First-principles data

Task: estimate the DFT (r2SCAN) result for Co7Nb6 μ phase.
Answer: shear modulus of elasticity 80 GPa and E-modulus 211 GPa

Q: What does DFT (r2SCAN) give for NiSn (P63/mmc, No. 194)?
A: The theoretical band gap is 0.00 eV.

Measurements on PbNb2O6 (R3m) find a volume of 13.62 Å³/atom (diffraction).
Q: What does DFT (r2SCAN) give for lead metaniobate (Pnma, No. 62)?
A: The atomic volume is 13.4 Å^3/atom.

Q: What does DFT (r2SCAN) give for NiTeY3 (C2/m, No. 12) (remark: the magnetic order is undecided)?
A: The net spin moment is 0.15 Bohr magnetons per atom.

Task: estimate the DFT (r2SCAN) result for a (131)-oriented surface of Al2Hf3Pd3 (Cmcm, No. 63).
Answer: work function Φ 4.36 eV

Q: What does HSEsol give for AlGe26Te27 (Fm-3m)?
A: The net spin moment is 0.00 Bohr magnetons per atom.

Experiment gives ScH2 (Fm-3m) a formation enthalpy of -200 kJ/mol.
Q: What does DFT (r2SCAN) give for fluorite-type ScH2 (Fm-3m) (no spin)?
A: The E_f is -0.75 eV per atom.

Task: estimate the DD-r2SCANH with spin-orbit coupling result for α-strontium aluminate.
Answer: DD-r2SCANH minimum direct gap minus fundamental gap 0.08 eV

Task: estimate the r2SCAN+rVV10 result for zinc-blende GaP (F-43m) (remark: no self-trapped carrier was found).
Answer: E_ST(h⁺) 0.00 eV

Q: What does r2SCAN+rVV10 give for Ca5Si2N6 (C2/c)?
A: The shear modulus of elasticity is 54 GPa and the E-modulus is 139 GPa.

Q: What does r2SCAN+rVV10 give for ordered Cd0.75Zn0.25Te (I-42m, No. 121)?
A: The ρ is 5.73 g/cm3, the energy above the lowest-energy combination of other phases is 4 meV per atom and the cohesive energy is 2.46 eV per atom.

Task: estimate the DFT (r2SCAN) result for Sc2Al (P63/mmc).
Answer: shear modulus of elasticity 51 GPa and E-modulus 125 GPa